[GW (G0W0@PBE)] hexagonal BeSc2P2S [P-6m2, No. 187]: calculated lowest direct bandgap = 1.951 eV
[PBEsol+SOC] hexagonal RbCl [P63/mmc, No. 194]: calculated lowest direct bandgap = 4.531 eV [measured: RbCl (Fm-3m): band gap = 8.3 eV]
[revPBE] orthorhombic CSiO4 [Cmmm, No. 65]: calculated lowest direct bandgap = 1.844 eV
[PBEsol] rhombohedral InGaO3 [R3c, No. 161], +1.8% shear strain between [1-100] and [11-20]: calculated lowest direct bandgap = 1.725 eV [measured: unstrained InGaO3 (β-Ga2O3 type, C2/m): band gap = 3.3 eV (approximate)]
[GW (G0W0@PBE)] monoclinic HfPtS4 [P2/m, No. 10], +1.5% biaxial strain in the (100) plane, other dimensions held: calculated lowest direct bandgap = 1.598 eV
[GW (G0W0@PBE)] cubic Li2S: calculated lowest direct bandgap = 5.981 eV
[HSE06@PBE] tetragonal CsLiZnF4 [P4/mmm, No. 123]: calculated lowest direct bandgap = 7.474 eV
[LDA] orthorhombic InAl4As4Sb [Imm2, No. 44]: calculated lowest direct bandgap = 0.867 eV
[HSEsol] trigonal Cs4BiTaF12 [P-3m1, No. 164]: calculated lowest direct bandgap = 4.398 eV
[r²SCAN] trigonal GaAl5P3As3 [P3m1, No. 156], -1% biaxial strain in the (0001) plane: calculated lowest direct bandgap = 2.120 eV
[LDA] monoclinic Ge2HfN4 [Cc, No. 9]: calculated lowest direct bandgap = 1.506 eV
[B3LYP] trigonal CdMgSSe [P3m1, No. 156], +1.5% biaxial strain in the (11-20) plane: calculated lowest direct bandgap = 2.447 eV
[mBJ] hexagonal InScO3 [P63/mmc, No. 194]: calculated lowest direct bandgap = 4.149 eV
[GW (G0W0@PBE)] antifluorite Na2S [Fm-3m], -0.8% biaxial strain in the (001) plane: calculated lowest direct bandgap = 4.206 eV
[GW (G0W0@PBE)] trigonal YInAl2O6 [P-3m1, No. 164]: calculated lowest direct bandgap = 4.796 eV
[r²SCAN] Cd3BeSe3Te [P3m1]: calculated lowest direct bandgap = 1.296 eV
[vdW-DF-cx] monoclinic GaAlO3 [C2/m, No. 12], on the lattice of InAlO3: calculated lowest direct bandgap = 1.943 eV [measured: GaAlO3 (alloy, R-3c): band gap = 6.45 eV (film, XPS energy-loss onset)]
[HSE06] cubic BaTiO3, -1.5% biaxial strain in the (110) plane: calculated lowest direct bandgap = 3.043 eV [measured: unstrained BaTiO3 (Pm-3m): band gap = 3.41 eV (thermal gap from high-temperature equilibrium conductivity (above 600 C), conductivity minimum vs PO2)]
[PBE] tetragonal GaAl3P2Sb2 [P-4m2, No. 115], +1% biaxial strain in the (001) plane: calculated lowest direct bandgap = 0.759 eV
[HSE06] trigonal AlGa5N6 [P3m1, No. 156]: calculated lowest direct bandgap = 3.717 eV
[rev-vdW-DF2] trigonal Ge2Sb2Te5: calculated lowest direct bandgap = 0.273 eV [measured: optical gap = 0.5 eV (hexagonal)]
[PBE0@PBE] orthorhombic GeSi3 [Cmcm, No. 63]: calculated lowest direct bandgap = 1.679 eV
[HSE06@PBE] cubic Al3InN4 [Pm-3m, No. 221], at 6 GPa: calculated lowest direct bandgap = 4.958 eV
[HSE06] antifluorite Mg2Ge [Fm-3m, No. 225]: calculated lowest direct bandgap = 1.745 eV [measured: smallest direct gap = 1.6 eV (fluorite, Γ15 to Γ1 transition, from optical spectra)]
[optB88-vdW] Sr3ZrHf2O9 [P4/mmm], -3% biaxial strain in the (001) plane: calculated lowest direct bandgap = 3.761 eV
[optB88-vdW] rhombohedral Sc2InGa2N5 [R-3m, No. 166], +2.25% biaxial strain in the (0001) plane: calculated lowest direct bandgap = 1.414 eV
[PBE] monoclinic HfSSe [P2/m, No. 10]: calculated lowest direct bandgap = 0.698 eV
[TPSS] tetragonal LiAlO2 [I41/amd, No. 141]: calculated lowest direct bandgap = 6.389 eV
[GLLB-SC] hexagonal WMoSe2Te2 [P-6m2, No. 187], +1% biaxial strain in the (0001) plane: calculated lowest direct bandgap = 0.324 eV
[B3LYP] tetragonal Ca2ScNbO6 [P4/mmm, No. 123]: calculated lowest direct bandgap = 3.098 eV
[HSE06] Pb2F2ClBr [P4mm], -1.5% uniaxial strain along [100]: calculated lowest direct bandgap = 4.091 eV
[PBE+D3(BJ)] trigonal Al4TeSe2S [P3m1, No. 156], on the lattice of Ga4TeSe2S: calculated lowest direct bandgap = 1.399 eV